Calculated properties

With r2SCAN meta-GGA, we obtain for orthorhombic Al₂TiGe in Pmma a theoretical density of 4.55 g/cm3, a formation energy with respect to competing phases of 141 meV atom⁻¹, a cohesive energy of the solid of 4.20 eV per atom and a density of states at the Fermi energy of 0.44 per eV per atom.
With r2SCAN meta-GGA, we obtain for the (001) surface of Ta3Ni7Sb2 in P-4m2 (no spin) an electron work function of 4.70 eV.
Calculations on triclinic Mo₁₇Ti₂HfFeNiS₃₉ in P1 with r2SCAN meta-GGA yield a theoretical density of 4.81 g/cm3, a cohesive energy of the solid of 4.82 eV per atom and a density of states at the Fermi energy of 0.17 per eV per atom.
With r2SCAN meta-GGA, we obtain for the (1 0 0) surface plane of monoclinic Nb₂Sn₂O₇ in Pc (remark: may be polar) an E_surf of 0.42 J m-2.
With r2SCAN meta-GGA, we obtain for cubic IrRu₃ in Pm3̄m a calculated Eg of 0.00 eV.
Calculations on the (101̄1) surface plane of rhombohedral GdSi₆₂P in R3m with r2SCAN meta-GGA (remark: may be polar) yield an E_surf of 1.35 J m-2.
Calculations on Ta3VO in Cm with r2SCAN meta-GGA yield an average volume per atom of 14.6 A^3/atom.
With r2SCAN meta-GGA, we obtain for monoclinic NbCuRb₂OTe₃ in P2₁/c a theoretical density of 4.47 g/cm3, a formation energy with respect to competing phases of 30 meV atom⁻¹ and a cohesive energy of the solid of 3.85 eV per atom.
Calculations on an interstitial hydrogen atom (Hᵢ) in monoclinic CdCu₂GeTeSe₃ in Cm with r²SCAN+rVV10, against HSE06's band edges yield an energy separation between the deepest defect level and the nearest band edge of 0.19 eV, a donor depth below Ec of 0.19 eV, an energy of the defect's acceptor level (E_VBM = 0) of 0.61 eV and a formation energy of H_i⁺ at the VBM of 1.22 eV.
In experiments on MgS (Fm-3m), the electronic permittivity is 5.11 (rock-salt). With r2SCAN meta-GGA, we obtain for rock-salt MgS in Fm3̄m an electronic part of the relative permittivity at the r²SCAN level of 4.90.
Calculations on KPb12MoS14 in P1 with r²SCAN+rVV10 yield an E_f of -0.70 eV per atom.
With HSE06 hybrid DFT, we obtain for orthorhombic Al₂MgAs₂Te in Cmc2₁ (carriers: holes) a mh* in the lightest direction (HSE06) of 0.31 m_0, a HSE06 hole effective mass along the heaviest direction of 1.08 m_0, an assured hole density-of-states effective mass (HSE06) of 0.58 m_0, a HSE06 hole complexity factor of 1.0, an assured p-type complexity factor at the HSE06 level of 1.0 and a HSE06 minimum direct VB1–VB2 splitting near the VBM of 0.06 eV.
With r2SCAN meta-GGA, we obtain for Mn39Fe15GeB in P1 a total magnetic moment per atom of 0.00 μ_B/atom.
Calculations on rhombohedral Sn₃GeS₈ in R3̄m with HSE06 hybrid DFT yield a calculated Eg of 1.57 eV.
Calculations on tetragonal RuSn₂Ba₃O₉ in P4/mmm with r2SCAN meta-GGA yield a theoretical density of 7.21 g/cm3, a formation energy with respect to competing phases of 27 meV atom⁻¹, a cohesive energy of the solid of 5.26 eV per atom and a density of states at the Fermi energy of 0.13 per eV per atom.
Calculations on the (0 1 1) surface plane of orthorhombic VRb₃O₄ in Pnma with r2SCAN meta-GGA yield an E_surf of 0.30 J m-2.
Calculations on Sc2Ge2O7 in Fd-3m with r2SCAN meta-GGA yield a total magnetic moment per atom of 0.00 μ_B/atom.
With r2SCAN meta-GGA, we obtain for the (1 1 1) surface plane of orthorhombic SnGa₄O₇ in Pmn2₁ an E_surf of 0.96 J m-2.
Calculations on Pd12Tl4B in Cmmm with r2SCAN meta-GGA yield an average volume per atom of 16.1 A^3/atom.
When GeS2 (I-42d) is measured, the volume is 22.88 Å³/atom (diffraction). Calculations on tetragonal GeS₂ in I4₁/acd with HSE06 hybrid DFT yield an average volume per atom of 26.8 A^3/atom.
Calculations on monoclinic AlScZnO₄ in P2/m with r2SCAN meta-GGA yield an average volume per atom of 10.8 A^3/atom.
Calculations on tetragonal W₇Ge in P4/nmm with r2SCAN meta-GGA yield a Wulff-shape surface energy Σγ_hkl A_hkl/ΣA_hkl of 2.15 J m-2, a percentage of total facet area from the dominant form in the equilibrium morphology of 54 %, an ECS flatness of 2.44, an equilibrium crystal shape (ECS) elongation of 1, a sphericity of the Wulff shape of 0.78 and a formation energy of a 5 nm nanoparticle of 0.355 eV per atom.
Calculations on tetragonal In₁₀Cd₄CuAg₅Li₄S₂₄ in P4̄ with r²SCAN+rVV10 yield an E_f of -0.77 eV per atom.
With HSE06 hybrid DFT, we obtain for Na3TaSe4 in P-421c a calculated Eg of 2.44 eV.